{"compound": "BST50", "space_group": "No. 99", "method": "MACE-MPA-0+D3(BJ) (machine-learned potential)", "volume per atom [A^3/atom]": 12.5}
{"compound": "O4 Pb3 Sn1", "space_group": "No. 74", "method": "LDA", "volume per atom [A^3/atom]": 18.9}
{"compound": "As1 Cl6 K2 Na1", "space_group": "No. 225", "system": "pressure: 4 GPa", "method": "r2SCAN", "reciprocal of the direction-averaged inverse hole effective mass [mₑ]": 2.046}
{"compound": "Al1 Cu1 O6 Ti2", "space_group": "No. 146", "method": "rev-vdW-DF2", "theoretical band gap [eV]": 1.06}
{"compound": "η-Cu2In", "method": "optB88-vdW", "density of states within about 0.2 eV of the Fermi energy [states/eV per atom]": 0.209}
{"compound": "Co3Au3Sn2", "space_group": "R-3m", "method": "PBEsol", "density of states within about 0.2 eV of the Fermi energy [states/eV per atom]": 0.910, "spin polarization around the Fermi energy [%]": -55.41, "largest atomic spin magnetic moment [Bohr magnetons]": 1.636}
{"compound": "rhombohedral BTO", "system": "(0001) biaxial strain, ε = +1%", "method": "rigid-ion Morse (force field)", "remark": "doubtful", "strain-induced change in total energy [meV/atom]": 2.927, "average in-plane stress (σxx + σyy)/2 (tensile > 0) [GPa]": 3.605}
{"compound": "Hg1 Pb1 S2", "space_group": "No. 156", "method": "WC", "formation enthalpy [eV per atom]": -0.39}
{"compound": "ZnLaScO4", "space_group": "I4mm", "method": "PBE", "reciprocal of the direction-averaged inverse hole effective mass [mₑ]": 0.705}
{"compound": "Ag1 Cd1 F6 Mn1", "space_group": "No. 15", "method": "PBE+U", "formation enthalpy [eV per atom]": -2.31}
{"compound": "hafnium titanate", "space_group": "No. 47", "system": "-2.4% [100] uniaxial strain", "method": "r2SCAN", "remark": "doubtful", "electron effective mass m* [mₑ]": 0.89}
{"compound": "Ca2TiSnO6", "space_group": "Fm-3m", "method": "PBEsol", "density ρ [g/cm^3]": 4.679, "mean distance to the closest neighbouring atom [Å]": 2.100, "unit-cell parameter a [Å]": 7.865, "Ca-site bond length averaged over the 12 nearest neighbours [Å]": 2.781}
{"compound": "stishovite (silica)", "method": "PBE", "C33 [GPa]": 691.5, "C44 [GPa]": 229.0, "isotropic Poisson ratio (VRH)": 0.201, "longitudinal wave speed cL in a polycrystal [km/s]": 11.42, "shear sound speed (polycrystalline) [km/s]": 6.984, "Debye characteristic temperature from elastic data [K]": 1146, "expt.": "C33 = 762 GPa (single crystal, Brillouin scattering), C44 = 252 GPa (stishovite (rutile structure), 298 K), Poisson's ratio = 0.204 (ultrasonic sound velocities), longitudinal speed of sound = 11.78 km/s (stishovite, polycrystal, 298 K, ultrasonic interferometry), transverse speed of sound = 7.405 km/s (stishovite, single crystal, 298 K, Hill average from single-crystal constants, Brillouin scattering), Debye temperature = 1217 K (stishovite, 298 K, from elastic constants, from room-temperature elastic moduli)"}
{"compound": "O6 Sn1 Sr2 Zr1", "space_group": "No. 87", "system": "(001) plane strained biaxially by +2.25%, remaining dimensions unchanged", "method": "PBE0@PBE", "theoretical band gap [eV]": 6.34}
{"compound": "Co1 Li7 Mn4 O12", "space_group": "No. 5", "system": "(001) biaxial strain, ε = +2%", "method": "PET-OMat-S (machine-learned potential)", "remark": "not the ground state", "volume per atom [A^3/atom]": 9.1}
{"compound": "corundum-type Ti2O3", "space_group": "R-3c", "system": "+0.5% biaxial strain in the (10-10) plane", "method": "MACE-MPA-0 (machine-learned potential)", "volume per atom [A^3/atom]": 10.6, "expt.": "unstrained Ti2O3 (R-3c): volume = 10.53 Å³/atom (diffraction)"}
{"compound": "hexagonal Gd2O3", "space_group": "P-3m1", "system": "-4.5% uniaxial strain along [1-100]", "method": "optB86b-vdW+U", "net magnetization [μB per atom]": 2.80}
{"compound": "O8 Si1 Zr3", "space_group": "No. 12", "method": "HSE06@PBE", "theoretical band gap [eV]": 4.32}
{"compound": "Ge1 Ir2 Ni2 Si1", "space_group": "No. 187", "method": "PBE", "formation enthalpy [eV per atom]": -0.30}
{"compound": "Bi4Ti3O12", "space_group": "C2/m", "system": "at 12 GPa", "method": "PBE", "distance from O to its farthest first-shell neighbor [Å]": 2.754, "ΔV/V [%]": -10.51}
{"compound": "Ga1 In1 N2", "space_group": "No. 12", "method": "PBEsol", "Ga-site bond length averaged over the 6 nearest neighbours [Å]": 2.220}
{"compound": "Hf1 O4 V1", "space_group": "No. 4", "method": "PBE", "formation enthalpy [eV per atom]": -2.89}
{"compound": "AgAlO2", "space_group": "P63/mmc", "system": "+0.5% biaxial strain in the (0001) plane", "method": "PBEsol", "lowest zone-centre optic mode frequency (negative when imaginary) [cm-1]": 48.52, "relative permittivity εr (electronic contribution, averaged over directions)": 5.917, "orientationally averaged refractive index in the long-wavelength limit": 2.433, "birefringence Δn (ne − no)": -0.171}
{"compound": "In1 O3 Sc1", "space_group": "No. 155", "method": "SevenNet-l3i5 (machine-learned potential)", "remark": "without LO-TO splitting", "maximum zone-center phonon frequency (no LO-TO splitting) [cm-1]": 588}